formula	space group	system	functional	remark	result	experiment
Cd$_4$MgS$_4$Se	R3m	-	SG4	-	computed bandgap energy 0.9 eV	-
In$_3$PAsSb	P3m1	-	DFT (r2SCAN)	without LO-TO splitting	highest optical phonon frequency at Γ 305 cm^-1	-
FrYSe$_2$	R$\bar{3}$m	-1.6% uniaxial strain parallel to [11$\bar{2}$0]	hybrid DFT (HSE06)	-	computed bandgap energy 2.6 eV	-
MoWO$_6$	P4/n	-	hybrid DFT (HSE06)	-	computed E$_g$^dir 1.667 eV	-
Hg2MgTe3	Imm2	-	mBEEF	-	computed E$_g$^dir 0.463 eV	-
CaCuTeF	P4/nmm	+1.5% biaxial strain in the (001) plane	DFT (LDA)	-	computed E$_g$^dir 1.353 eV	-
Ag$_2$Zn$_2$AlGaTe$_6$	P1	-	PET-MAD-S 1.6 (machine-learned potential)	without LO-TO splitting	highest optical phonon frequency at Γ 311 cm^-1	-
Ge$_2$Si$_3$C$_2$	R3m	pressure: 2 GPa	DFT (PBEsol)	-	computed bandgap energy 0.0 eV	-
FeSi$_2$	P4$_2$/mnm	lattice fixed to that of FeGe$_2$	DFT (r2SCAN)	without LO-TO splitting	highest optical phonon frequency at Γ 427 cm^-1	-
Ba2SeH2	P-3m1	-	DFT (LDA)	-	average volume per atom 25 Å3/atom	-
CrB-type ZrSi	-	-	DFT (r2SCAN)	-	average volume per atom 18 Å3/atom	volume = 17.49 Å³/atom (diffraction)
Cu2SnTe3	Imm2	+1% biaxial strain in the (010) plane	PET-OMAD-S (machine-learned potential)	-	lowest ω$_{opt}$(Γ) (< 0 if imaginary) 41.18 cm^-1	-